How well do first-principles methods describe YbBiGeO5 (Pbca)?

### Volume
| source | value | notes |
|---|---|---|
| experiment | 13.94 Å³/atom | 295 K, diffraction |
| r2SCAN | 13.79 Å³/atom | calculated |